Computed values

When unstrained ScSb (Fm-3m) is measured, the volume is 25.05 Å³/atom (diffraction). Calculations on rock-salt ScSb [Fm-3m] (+1% biaxial strain in the (110) plane) with GGA-PBEsol yield a cell volume per atom of 24.7 A^3/atom. With revPBE, we obtain for Al$_2$W$_3$TiC$_2$ [P3m1] a cell volume per atom of 13.5 A^3/atom.